Within SevenNet-l3i5 (machine-learned potential), Pb2AlTaO6 [#123] is found to have a bulk modulus of 171 GPa.
Within DFT-r2SCAN, Zn2SiGeP4 [#7] is found to have a mean bond length between the P site and its 4 nearest neighbours of 2.328 angstrom.
Experiment gives Si3N4 (Fd-3m) a band gap of 4.85 eV (powder, soft X-ray emission and absorption). Within DFT-r2SCAN, gamma-silicon nitride [#227] is found to have a calculated direct gap Eg,dir of 4.054 eV.
NiSi2 [Fm-3m] (-0.75% uniaxial strain along [110]) was studied in DFT-PBE (remark: without LO-TO splitting), where its highest-frequency Γ mode without LO–TO splitting equals 320 cm⁻¹.
TiSeS [#156] was studied in r²SCAN+D3(BJ) (remark: doubtful), where its density of states N(E) averaged over approximately EF ± 0.2 eV equals 0.136 states/eV per atom.
K6PAs [#187] was studied in PBE+D3(BJ) (remark: doubtful: the gap is so narrow that the bands may be inverted), where its conduction-band effective mass equals 0.11 m0.
Within DFT (LDA), VFe3N [#123] (-1% biaxial strain in the (110) plane) (remark: doubtful) is found to have an elastic strain energy of 3.684 meV per atom and a ⟨σ∥⟩ (tension positive) of -5.934 GPa.
In the lab, Ag (Fm-3m) shows a bulk modulus of 103.6 GPa (fcc, 298 K). Within SevenNet-0 (machine-learned potential), silver (Ag) is found to have a bulk modulus of 91 GPa.
Within GFN1-xTB (tight binding), Ga3BP4 [#160] is found to have an elastic modulus C44 of 38.99 GPa, a Poisson's ratio (Voigt–Reuss–Hill average) of 0.292, a theoretical Vickers hardness (Hv, empirical model) of 6.049 GPa, a polycrystalline longitudinal sound velocity of 6.174 km/s, an isotropic aggregate VS of 3.347 km/s and a Debye temperature from elastic constants of 409.9 K.
Within DFT-HSE06, La2Sc2InGa2N7 [Imm2] is found to have a calculated VBM–CBM gap of 1.54 eV.
Experimentally, Rb2KScF6 (Fm-3m) has a volume of 18.34 Å³/atom (300 K, diffraction). elpasolite Rb2KScF6 was studied in DFT-PBEsol, where its volume equals 18.3 Å^3/atom.
Experimentally, unstrained FeCr2O4 (spinel, Fd-3m) has a saturation moment per atom of 0.12 μB (4.2 K, at 10 kOe). FeCr2O4 [Fd-3m] (+2% uniaxial strain along [110]) was studied in DFT-PBEsol, where its net magnetization equals 0.29 μB/atom.